{"compound": "tetragonal Mg5PdCd4Si10P20", "space_group": "I-4, #82", "method": "r²SCAN", "atomic volume [Å³ per atom]": 20.7}
{"compound": "rhombohedral MgAl2V3O8", "space_group": "R-3m, #166", "method": "r²SCAN", "atomic volume [Å³ per atom]": 9.9}
{"compound": "monoclinic Ag12Cd5HfSn5TcTe12Se12", "space_group": "C2, #5", "method": "r²SCAN+rVV10", "atomic volume [Å³ per atom]": 30.1}
{"compound": "trigonal Zr3Tl2N2", "space_group": "P-3m1, #164", "method": "r²SCAN", "E_form [eV per atom]": -1.12}
{"compound": "rhombohedral CuTaO3", "space_group": "R-3, #148", "method": "HSE06", "calculated direct gap Eg^dir [eV]": 2.98, "measured": "CuTaO3 (R-3c): band gap = 2.23 eV (powder, diffuse reflectance)"}
{"compound": "rhombohedral Co6Ta2O9(TeO3)2", "space_group": "R32, #155", "system": "scheme: MBD-FI, parts: layers", "method": "HSE06 without dispersion (on r²SCAN+U+rVV10's structures)", "exfoliation energy (HSE06, no vdW correction) [meV Å⁻²]": -4.1}
{"compound": "AgCu2TaTe4", "space_group": "P-42m", "method": "an optimally tuned hybrid with spin-orbit coupling", "calculated electronic band gap [eV]": 1.81}
{"compound": "orthorhombic antiperovskite Ba3SiO", "method": "r²SCAN+rVV10", "modulus of rigidity (G) [GPa]": 14, "Young's modulus [GPa]": 37}
{"compound": "monoclinic CsNaBiS2", "space_group": "Pc, #7", "method": "r²SCAN+rVV10", "bulk modulus B [GPa]": 18}
{"compound": "rhombohedral LiZr2Zn3", "space_group": "R-3m, #166", "method": "r²SCAN", "maximum local moment m_max [μB]": 0.73, "μ0M [T]": 0.27, "absolute value of the spin polarization at EF [%]": 25, "energy gain of the FM state over the most stable alternative spin configuration [meV per magnetic atom]": 66}
{"compound": "monoclinic Bi4Ga5Rh3O18", "space_group": "P2, #3", "method": "r²SCAN", "bulk modulus B [GPa]": 104}
{"compound": "hexagonal LiP3H2", "space_group": "P6_122, #178", "method": "r²SCAN", "atomic volume [Å³ per atom]": 17.6}
{"compound": "hexagonal Ta4GeC3", "space_group": "P6_3/mmc, #194", "system": "(10-10)-oriented surface", "method": "r²SCAN", "surface energy per unit area [J/m2]": 2.11}
{"compound": "triclinic ordered Na0.5Li2.5Ga3.5Al0.5SbTe6", "space_group": "P1, #1", "method": "HSE06", "calculated electronic band gap [eV]": 2.05}
{"compound": "trigonal Hg6Al(BF4)As2Te2F4", "space_group": "P3m1, #156", "method": "r²SCAN+rVV10", "E_form [eV per atom]": -1.72}
{"compound": "Ta3Co16", "space_group": "P63/m", "method": "r²SCAN", "modulus of rigidity (G) [GPa]": 74, "Young's modulus [GPa]": 199}